Q: What does SevenNet-0+D3(BJ) (machine-learned potential) give for HfTiN2Cl2 [Pmm2, orthorhombic]?
A: The ΔE_f is -1.8 eV per atom.

Q: What does HSE give for SnPS3 [Pc, monoclinic]?
A: The calculated E_g (direct) is 2.767 eV.

Q: What does GGA-PBEsol give for K5AgSe3 [P-62m, hexagonal] (ε_biax = +1.5% in the (0001) plane, all other strains zero) (remark: without LO-TO splitting)?
A: The top zone-centre optical mode is 165 cm-1.

Task: estimate the GGA-PBE result for Hf3C2 [R3m].
Answer: DOS within ~0.2 eV of E_F 0.452 states/eV per atom

Task: estimate the PET-OMat-S (machine-learned potential) result for Mg2ZnO3 [P3m1, trigonal] ((0001) in-plane biaxial strain of -1.6%).
Answer: average volume per atom 12 Å³ per atom

Q: What does PBE+U give for LiMgMnF6 [C2/c, monoclinic]?
A: The average volume per atom is 11 Å³ per atom.

Task: estimate the PET-MAD-S 1.6 (machine-learned potential) result for C15 TaV2 (-0.75% axial strain in the [001] direction).
Answer: average volume per atom 15 Å³ per atom
When unstrained TaV2 (Fd-3m) is measured, the volume is 15.29 Å³/atom (diffraction).

Q: What does GGA-PBE give for ZrO2 [P42/nmc]?
A: The frequency of the lowest Γ-point optical mode (negative values denote imaginary frequencies) is 73.14 cm-1 and the mean clamped-ion dielectric constant is 5.486.
In the lab, it shows an electronic permittivity of 4.9 (tetragonal, average over directions).

Task: estimate the r²SCAN result for GeSiCSn [P-4m2, tetragonal] (remark: doubtful: it includes the strain energy of another functional's geometry).
Answer: ΔE_f 0.5 eV per atom

Task: estimate the GFN1-xTB (tight binding) result for SnSi7 [R3, rhombohedral].
Answer: calculated band gap 0.0 eV

Task: estimate the rVV10 result for PtPdSi2 [P21/m] (remark: doubtful: it includes the strain energy of another functional's geometry).
Answer: ΔE_f -0.5 eV per atom

Task: estimate the MACE-MPA-0 (machine-learned potential) result for Rb2AuSbI6 [P4/mmm, tetragonal].
Answer: incompressibility 16 GPa

Task: estimate the GGA-PBEsol result for Al8P7As [Pmm2, orthorhombic].
Answer: calculated E_g (direct) 1.357 eV

Q: What does MACE-MPA-0 (machine-learned potential) give for antiperovskite Fe3GaC?
A: The ΔE_f is -0.1 eV per atom.

Q: What does WC give for cubic perovskite LaScO3 [Pm-3m] (remark: doubtful: it includes the strain energy of another functional's geometry)?
A: The energy relative to the I4/mcm phase is 130.8 meV per atom.

Q: What does GGA-PBE give for Cd8S2Se3Te3 [Pm]?
A: The lattice constant a is 7.707 Å, the b is 4.451 Å, the c is 14.52 Å, the density is 5.276 g/cm³, the avg. NN distance r_NN is 2.670 Å and the β (conventional cell) is 90.03 °.

Task: estimate the LDA result for matlockite-type SrFBr [P4/nmm] (+5.4% shear strain between [001] and [110]).
Answer: effective mass of electrons 0.50 mₑ

Q: What does GGA-PBEsol give for Ti4Al2CN [P-3m1, trigonal] ((0001) in-plane biaxial strain of -0.5%)?
A: The average volume per atom is 13 Å³ per atom.

Q: What does LDA give for Ga5PAs4 [R3m, rhombohedral] ((0001) in-plane biaxial strain of +1%)?
A: The effective mass of electrons is 0.03 mₑ.

Q: What does GGA-PBE give for an ultrathin sheet of molybdenum(IV) selenide (MoSe2) (remark: without LO-TO splitting)?
A: The top zone-centre optical mode is 343 cm-1.

Task: estimate the r²SCAN result for Al3P3N8 [P-6, hexagonal].
Answer: effective mass of electrons 0.49 mₑ

Task: estimate the r²SCAN result for AgCuSn [I4mm, tetragonal].
Answer: lattice constant a 3.564 Å, c 8.393 Å, density 9.039 g/cm³, avg. NN distance r_NN 2.757 Å, minimum distance from Sn to its nearest neighbors 2.739 Å and largest Sn–ligand distance in the first coordination shell 2.911 Å

Task: estimate the LDA result for nitratine (nitrate of soda) [R-3c, rhombohedral] (2 GPa).
Answer: average volume per atom 11 Å³ per atom
As measured, NaNO3 (R-3c) at ambient pressure has a volume of 12.69 Å³/atom (diffraction).

Q: What does MACE-MPA-0 (machine-learned potential) give for CuSbTe2 [R-3m]?
A: The average volume per atom is 26 Å³ per atom.

Task: estimate the LDA result for Si2GeSn [P-4m2] (-3% uniaxial strain along [001], other dimensions held) (remark: without LO-TO splitting).
Answer: top zone-centre optical mode 381 cm-1

Q: What does LAK give for TiTaAl6 [Cmmm] (-3% biaxial strain in the (001) plane)?
A: The DOS within ~0.2 eV of E_F is 0.267 states/eV per atom.

Task: estimate the GGA-PBE result for TaWMo2S8 [Pmm2] (+3.6% uniaxial strain along [100]).
Answer: DOS within ~0.4 eV of E_F 0.215 states/eV per atom

Task: estimate the PET-OMat-S (machine-learned potential) result for InPtZn [Imma, orthorhombic].
Answer: ΔE_f -0.3 eV per atom

Q: What does r2SCAN+rVV10 give for FeRhPtAl [Pmmm, orthorhombic] (1.5 GPa)?
A: The DOS within ~0.2 eV of E_F is 0.603 states/eV per atom, the ⟨v_F⟩ is 3.350 10⁵ m/s, the near-E_F spin polarization is -72.71 % and the highest spin moment of any atom is 3.249 μ_B.

Q: What does PET-MAD-S 1.6 (machine-learned potential) give for GeSi11 [Cm] (+3.6% biaxial strain in the (001) plane)?
A: The average volume per atom is 21 Å³ per atom.

Task: estimate the CHGNet 0.3.0+D3(BJ) (machine-learned potential) result for strontium hafnium oxide (SrHfO3) [P4/mbm, tetragonal] (-0.75% axial strain in the [110] direction).
Answer: average volume per atom 14 Å³ per atom

Q: What does GGA-PBE give for Sc5AlN6 [C2/m, monoclinic] ((001) in-plane biaxial strain of +3%)?
A: The largest Al–ligand distance in the first coordination shell is 2.242 Å and the out-of-plane strain normal to (001) is -1.183 %.